Task: estimate the r²SCAN result for Sn6C5Ge in P31m.
Answer: cell volume per atom 18 Å3/atom

Q: What does GGA-PBEsol give for GeSi4 in R3m?
A: The cell volume per atom is 21 Å3/atom.

Q: What does PET-OMat-S (machine-learned potential) give for CsPbBr3 in Amm2?
A: The cell volume per atom is 42 Å3/atom.
As measured, CsPbBr3 (Pnma) has a volume of 39.83 Å³/atom (diffraction).

Q: What does GGA-PBE give for TaNbN2 in P4/mmm?
A: The cell volume per atom is 11 Å3/atom.

Q: What does DFT-LDA give for cubic ThO2?
A: The cell volume per atom is 14 Å3/atom.
In experiments on ThO2 (Fm-3m), the volume is 14.57 Å³/atom (diffraction).

Task: estimate the PET-OMat-S (machine-learned potential) result for BiS3 in R3m (remark: doubtful: it relaxed to a cell whose proportions differ from the given one's by over 8%).
Answer: cell volume per atom 28 Å3/atom

Task: estimate the PBE+D3(BJ) result for ZrPtS4 in P2/m (under biaxial strain of -2% in the (100) plane).
Answer: cell volume per atom 19 Å3/atom

Task: estimate the GGA-PBE result for Zr2InSe3 in P-3m1.
Answer: cell volume per atom 25 Å3/atom

Q: What does SCAN give for InAlSb2 in R3m (-0.75% biaxial strain in the (0001) plane)?
A: The cell volume per atom is 32 Å3/atom.

Task: estimate the GGA-PBEsol result for Zr2CN in R-3m.
Answer: cell volume per atom 12 Å3/atom

Task: estimate the GGA-PBEsol result for fluorite-type NiSi2 (under uniaxial strain of -1% in the [001] direction).
Answer: cell volume per atom 13 Å3/atom
In the lab, unstrained NiSi2 (Fm-3m) shows a volume of 13.17 Å³/atom (diffraction).

Q: What does GGA-PBEsol give for Sc2TiN2O2 in P-6m2?
A: The cell volume per atom is 12 Å3/atom.

Task: estimate the GGA-PBEsol result for Hf2WMo3N6 in P3m1 (external pressure of 6 GPa).
Answer: cell volume per atom 10 Å3/atom

Q: What does GFN1-xTB (tight binding) give for GaP in R-3m?
A: The cell volume per atom is 24 Å3/atom.
As measured, GaP (F-43m) has a volume of 20.24 Å³/atom (diffraction).

Task: estimate the GGA-PBE result for Ru4PtCu4Al3 in Cm (under biaxial strain of +2% in the (001) plane).
Answer: cell volume per atom 14 Å3/atom

Q: What does PET-OMAD-S (machine-learned potential) give for Mg4SeTe3 in Cm (+1.5% biaxial strain in the (001) plane)?
A: The cell volume per atom is 32 Å3/atom.

Q: What does GGA-PBE give for Lu3CuS3Te2 in P-62m?
A: The cell volume per atom is 36 Å3/atom.

Q: What does r²SCAN give for Mg3Zn5Te8 in Pmm2 (Pmm2 order with 58% unlike pairs)?
A: The cell volume per atom is 30 Å3/atom.

Task: estimate the GGA-PBEsol result for Cr5P4I4 in P3m1.
Answer: cell volume per atom 21 Å3/atom

Q: What does CHGNet 0.3.0 (machine-learned potential) give for Sr2CaMoO6 in Fm-3m (at 2 GPa)?
A: The cell volume per atom is 14 Å3/atom.
As measured, Sr2CaMoO6 (P21/c) at ambient pressure has a volume of 13.79 Å³/atom (diffraction).

Task: estimate the GGA-PBE result for PtNiSi in F-43m.
Answer: cell volume per atom 15 Å3/atom

Q: What does GGA-PBE give for InGaSb2 in P4/mmm?
A: The cell volume per atom is 26 Å3/atom.

Task: estimate the MACE-MPA-0 (machine-learned potential) result for WMo7N8 in Cm (external pressure of 9 GPa) (remark: doubtful).
Answer: cell volume per atom 10 Å3/atom

Q: What does GGA-PBE give for CoPt7Si8 in Pm?
A: The cell volume per atom is 15 Å3/atom.

Q: What does GGA-PBE give for delafossite CuAlO2 in R-3m?
A: The cell volume per atom is 10 Å3/atom.
Experiment gives it a volume of 10.04 Å³/atom (diffraction).

Q: What does PET-OMAD-S (machine-learned potential) give for B4N3Sb in Pmm2?
A: The cell volume per atom is 8 Å3/atom.

Task: estimate the PET-OMat-S (machine-learned potential) result for In2AlSb3 in Imm2.
Answer: cell volume per atom 34 Å3/atom

Q: What does SevenNet-l3i5 (machine-learned potential) give for PdN2 in I41/amd?
A: The cell volume per atom is 13 Å3/atom.

Q: What does PET-OMat-S (machine-learned potential) give for Ca2Ag3Ga3 in Pm (under biaxial strain of -3% in the (010) plane)?
A: The cell volume per atom is 21 Å3/atom.

Q: What does GGA-PBEsol give for PbCd3S4 in R3m?
A: The cell volume per atom is 27 Å3/atom.

Q: What does GGA-PBE give for Ba5HoNi3Ag3 in Pmc21?
A: The cell volume per atom is 31 Å3/atom.

Task: estimate the GGA-PBE result for HfZrTiN3 in P3m1 (+1.5% biaxial strain in the (0001) plane).
Answer: cell volume per atom 11 Å3/atom